G0W0@r2SCAN run on elpasolite Cs₂KFeF₆, start: r²SCAN finished: band gap by G0W0 from r2SCAN = 6.59 eV, least direct gap within one spin by G0W0 from r2SCAN = 8.39 eV, splitting of the conduction edge between the spins by G0W0 from r2SCAN = 2.18 eV, splitting of the valence edge between the spins by G0W0 from r2SCAN = 1.80 eV
G0W0@r2SCAN run on Ba₂CrRuO₆ [Fm3̄m], start: r²SCAN finished: band gap by G0W0 from r2SCAN = 1.35 eV, least direct gap within one spin by G0W0 from r2SCAN = 1.42 eV, splitting of the conduction edge between the spins by G0W0 from r2SCAN = 1.02 eV, splitting of the valence edge between the spins by G0W0 from r2SCAN = 0.36 eV
G0W0@r2SCAN run on CrTaO₄ [Cmmm], start: r²SCAN finished: band gap by G0W0 from r2SCAN = 2.11 eV, least direct gap within one spin by G0W0 from r2SCAN = 2.13 eV, splitting of the conduction edge between the spins by G0W0 from r2SCAN = 0.00 eV, splitting of the valence edge between the spins by G0W0 from r2SCAN = 0.00 eV [experimental value: CrTaO4 (alloy, P42/mnm): band gap 2.82 eV (UV-vis diffuse reflectance)]
G0W0@r2SCAN run on CrSbO₄ [I4₁md], start: r²SCAN finished: band gap by G0W0 from r2SCAN = 2.23 eV, least direct gap within one spin by G0W0 from r2SCAN = 2.71 eV, splitting of the conduction edge between the spins by G0W0 from r2SCAN = 0.00 eV, splitting of the valence edge between the spins by G0W0 from r2SCAN = 0.00 eV
G0W0@r2SCAN run on rhombohedral La₂NiMnO₆, start: r²SCAN finished: band gap by G0W0 from r2SCAN = 2.72 eV, least direct gap within one spin by G0W0 from r2SCAN = 3.22 eV, splitting of the conduction edge between the spins by G0W0 from r2SCAN = 0.45 eV, splitting of the valence edge between the spins by G0W0 from r2SCAN = 0.05 eV [experimental value: La2NiMnO6 (P21/c): band gap 1.4 eV]
G0W0@r2SCAN run on FeCrF₆ [R3̄], start: r²SCAN finished: band gap by G0W0 from r2SCAN = 3.71 eV, least direct gap within one spin by G0W0 from r2SCAN = 3.75 eV, splitting of the conduction edge between the spins by G0W0 from r2SCAN = 2.31 eV, splitting of the valence edge between the spins by G0W0 from r2SCAN = 1.66 eV